| Compound | Space group | Case | Method | Remark | top zone-centre optical mode [cm^-1] | measured |
|---|---|---|---|---|---|---|
| K4ZnAs2 | R-3m | biaxially strained by +2% in the (0001) plane, cell otherwise fixed | PET-MAD-S 1.6 (machine-learned potential) | without LO-TO splitting | 331 | - |
| ZrTaCu2 | P-6m2 | - | PET-OMAD-S (machine-learned potential) | without LO-TO splitting | 212 | - |
| diamond-cubic germanium | - | pressure: 4.5 GPa | PET-OMAD-S (machine-learned potential) | without LO-TO splitting | 304 | Ge (diamond, Fd-3m) at ambient pressure: highest zone-centre phonon = 300.7 cm⁻¹ (single crystal, 298 K, Raman scattering) |
| Zn3STe2 | I-4m2 | - | PET-MAD-S 1.6+D3(BJ) (machine-learned potential) | without LO-TO splitting | 273 | - |
| NiWMoAl | F-43m | - | EAM (force field) | without LO-TO splitting | 280 | - |
| TiTaGe2 | P4/mmm | - | DFT-PBEsol | without LO-TO splitting | 291 | - |
| lithium niobite (LiNbO2) | - | pressure: 4 GPa | DFT-PBEsol | without LO-TO splitting | 720 | - |
| RuSe2 | Pa-3 | at 6 GPa | PET-OMAD-S (machine-learned potential) | without LO-TO splitting | 292 | - |
| LiZnP (lithium zinc phosphide) | F-43m | pressure: 12 GPa | DFT-PBEsol | without LO-TO splitting | 457 | LiZnP (F-43m) at ambient pressure: highest zone-centre phonon = 363 cm⁻¹ (Raman scattering) |
| TiVB2 | P4/mmm | - | MACE-MPA-0 (machine-learned potential) | without LO-TO splitting | 662 | - |
| rhombohedral LAO | R-3c | pressure: 8 GPa | DFT-PBEsol | without LO-TO splitting | 800 | - |
| NiCu2In | F-43m | - | DFT-PBEsol | without LO-TO splitting | 218 | - |
| Cd2SeTe | P-4m2 | - | PET-OMAD-S (machine-learned potential) | without LO-TO splitting | 168 | - |
| PbSnSe2 | R-3m | - | PET-OMAD-S (machine-learned potential) | without LO-TO splitting | 137 | - |
| Ru2PtNi | P-6m2 | - | DFT-PBEsol | without LO-TO splitting | 268 | - |
| matlockite-type SrFI | - | - | DFT-PBEsol | without LO-TO splitting | 289 | - |